DFT results

Calculations on Cu2CdSiTe4 in Aem2 with PBEsol yield a volume per atom of 27 Å3/atom.
Calculations on Ge10SiC in Cm (under an applied pressure of 1 GPa) with HSE06 yield a volume per atom of 20 Å3/atom.
Calculations on Ga4Te2SeS in R3m with rVV10 yield a volume per atom of 28 Å3/atom.
Calculations on ilmenite-type MgGeO3 in R-3 (+1% uniaxial strain along [0001]) with rigid-ion Morse (force field) yield a volume per atom of 10 Å3/atom. When unstrained MgGeO3 (R-3) is measured, the volume is 9.67 Å³/atom (diffraction).